With PBEsol, we obtain for ordered Hf1.5Zr1.5O (space group C2, monoclinic) (-2% isotropic strain within the (001) plane) an atomic volume of 17 Å³/atom. With PBE0@PBE, we obtain for NbLi2SbO6 (space group R3, rhombohedral) (fixed Li2NbBiO6 cell) a calculated E_g (direct) of 5.256 eV. With PBE0@PBE, we obtain for Ca2ZrGeO6 (space group Amm2) a calculated bandgap energy of 5.4 eV. With PBE, we obtain for ordered Mg0.4Zn0.6O (space group Imm2, orthorhombic) (-1.5% [100] uniaxial strain) an electron effective mass m* of 0.24 m₀. With r2SCAN, we obtain for InSc2YN4 (space group Pmm2, orthorhombic) an electron effective mass m* of 0.31 m₀. With PBE+U, we obtain for Mn2V4O9F3 (space group Amm2, orthorhombic) a maximum local spin moment of 3.960 Bohr magnetons. In the lab, unstrained CrCuO2 (R-3m) shows a volume of 10.91 Å³/atom (diffraction). Calculations on CrCuO2 (space group C2/m, monoclinic) (+1% isotropic strain within the (001) plane) with PET-OMat-S (machine-learned potential) (remark: doubtful) yield an atomic volume of 12 Å³/atom. With EAM (force field), we obtain for TiTaW2Co12 (space group Amm2) (-0.75% biaxial strain in the (001) plane) an energy relative to the unstrained structure of 1.361 meV/atom and an average in-plane stress (σ_xx + σ_yy)/2 (tensile > 0) of -2.345 GPa. Calculations on NaInClBr (space group P4mm) with PBEsol yield a formation energy per atom of -1.2 eV atom⁻¹. With PBEsol, we obtain for PbBaGe2O6 (space group P4/mmm, tetragonal) a formation energy per atom of -1.8 eV atom⁻¹. With RPBE, we obtain for WHfO5 (space group Pmn21, orthorhombic) (-0.5% [100] uniaxial strain) an electron effective mass m* of 0.81 m₀. With GFN1-xTB (tight binding), we obtain for NiCu7 (space group Fm-3m) (-1% biaxial strain in the (001) plane) an energy relative to the unstrained structure of 0.372 meV/atom and an average in-plane stress (σ_xx + σ_yy)/2 (tensile > 0) of -0.606 GPa. Calculations on AlGaCu2O4 (space group P-3m1, trigonal) with WC (remark: doubtful) yield a harmonic average of the effective mass of holes over crystal directions of 3.186 m₀. Calculations on Ga7BP8 (space group Pm, monoclinic) with PBEsol yield an atomic volume of 19 Å³/atom. Calculations on CuSrSb (space group P63/mmc, hexagonal) (+2% [0001] uniaxial strain) with PBE yield a calculated bandgap energy of 0.0 eV. Calculations on FeMn2Te3 (space group R-3c, rhombohedral) (P = 4 GPa) with PBE yield a total magnetic moment per atom of 1.0 Bohr magnetons per atom. Calculations on hexagonal BaCl2 (-1.5% strain along the [11-20] axis, no transverse cell relaxation) with LDA yield a calculated bandgap energy of 4.3 eV. With BLYP, we obtain for Pb2TiSnO6 (space group Fm-3m) (-1% uniaxial strain along [110]) an energy relative to the unstrained structure of 0.460 meV/atom and a uniaxial stress σ (positive in tension) of -1.363 GPa. Calculations on TiSSe (space group P63mc, hexagonal) with PBE yield a DOS within ~0.2 eV of E_F of 0.269 states/eV per atom. Calculations on Hf3MoC4 (space group Pm-3m) with r2SCAN yield a VRH Poisson's ratio of 0.209, a polycrystalline P-wave velocity of 6.717 km/s, a transverse acoustic velocity v_T in polycrystalline form of 4.072 km/s and a Debye temperature from elastic wave velocities of 587.9 K. With r2SCAN, we obtain for ordered CdSe0.2Te0.8 (space group I-4, tetragonal) (+4.5% [110] uniaxial strain) a harmonic average of the effective mass of holes over crystal directions of 0.215 m₀. As measured, unstrained GaAgSe2 (I-42d) has a band gap of 1.7 eV (optical absorption edge). With PBE, we obtain for chalcopyrite GaAgSe2 (-3.6% isotropic strain within the (001) plane) a calculated bandgap energy of 0.2 eV. With PBEsol, we obtain for InAgRb2Br6 (space group Fm-3m, cubic) a density of 4.529 g/cm^3, an average nearest-neighbor distance ⟨d_NN⟩ of 2.921 Å, a lattice parameter a of 10.86 Å and a mean bond length between the Rb site and its 12 nearest neighbours of 3.839 Å. With optB86b-vdW, we obtain for gamma-Nb5Si3 (remark: doubtful: the average over energy may be far from the value at the Fermi level itself, and can even change the other way) a DOS within ~0.4 eV of E_F of 0.690 states/eV per atom. Calculations on Pb2ScTaS6 (space group C2/m) (+1% uniaxial strain along [100]) with PBE yield an atomic volume of 23 Å³/atom. With rev-vdW-DF2, we obtain for HgCs2PBr6 (space group P4/mmm, tetragonal) a DOS within ~0.2 eV of E_F of 0.130 states/eV per atom. With r2SCAN, we obtain for AlNiIrCo (space group Pmmm, orthorhombic) a total magnetic moment per atom of 0.6 Bohr magnetons per atom. Calculations on NbTiO4 (space group P-4m2, tetragonal) with HSE06 yield a total magnetic moment per atom of 0.2 Bohr magnetons per atom. Calculations on PbSnSi4Ge6 (space group Pm, monoclinic) with r2SCAN yield an atomic volume of 24 Å³/atom. In the lab, CaTe (Fm-3m) shows a volume of 31.93 Å³/atom (diffraction). Calculations on rock-salt CaTe with revPBE yield an atomic volume of 34 Å³/atom. Calculations on CoFeN2 (space group P-4m2) (+0.8% biaxial strain in the (001) plane) with PBEsol yield a lowest q = 0 optical phonon frequency ν_opt (minus sign if imaginary) of 128.0 cm^-1. Calculations on BrF3 (space group Cmc21, orthorhombic) (+1% isotropic strain within the (001) plane) with PBE+D3(BJ) yield an electron effective mass m* of 1.52 m₀.